Calculated properties

At the LDA level, ZrRu2Sn [Fm-3m] (-1% biaxial strain in the (001) plane) shows a calculated band gap E_g of 0.00 eV.
According to HSE06, r-BN [R3m] (at 3 GPa) has a calculated band gap E_g of 5.23 eV. As measured, BN (3-layer polytype, R3m) at ambient pressure has an optical gap of 5.95 eV (8 K, micro-photoluminescence).
According to HISS+SOC, MgCdCu2 [Fm-3m, #225] has a calculated band gap E_g of 0.00 eV.
According to HSE06, Al4PAs2Sb [I-42m, #121] has a calculated band gap E_g of 1.82 eV.
According to GW (G0W0@HSE06), CsRb3Br3I [Amm2, #38] has a calculated band gap E_g of 6.41 eV.
At the r2SCAN level, AgAlSiTe4 [I-4, #82] shows a calculated band gap E_g of 1.50 eV.
According to optB88-vdW, Cu4TeSe5 [I4/m] has a calculated band gap E_g of 0.00 eV.
At the r2SCAN level, BaMg2Pt [R3m, #160] shows a calculated band gap E_g of 0.00 eV.
At the GW (G0W0@HSE06) level, AlNbO4 (aluminum orthoniobate) [F-43m, #216] shows a calculated band gap E_g of 7.69 eV.
According to HSEsol, ZrNbMo4 [P-3m1, #164] has a calculated band gap E_g of 0.00 eV.
According to LDA, InAl3Sb2As2 [Cm, #8] (biaxially strained by +1.6% in the (010) plane, cell otherwise fixed) has a calculated band gap E_g of 0.00 eV.
At the B3PW91 level, HgTe [F-43m] (remark: doubtful: the run may have ended in a false, metastable or unconverged electronic or spin state) shows a calculated band gap E_g of 0.42 eV. In experiments on it, the band gap is 0.0 eV (zincblende, 298 K, zero-gap, direct).
At the r2SCAN level, Ta7Pt [I4/mmm, #139] (uniaxial strain ∥ [100]: -1.5%) shows a calculated band gap E_g of 0.00 eV.
According to OFR2, Ag3AuIn8 [Pm-3m, #221] has a calculated band gap E_g of 0.00 eV.
According to MS2, BeMgZn2S4 [P-42m, #111] (biaxially strained by -0.5% in the (100) plane) has a calculated band gap E_g of 3.40 eV.
At the TM level, GaAsSSe3 [P1, #1] shows a calculated band gap E_g of 0.93 eV.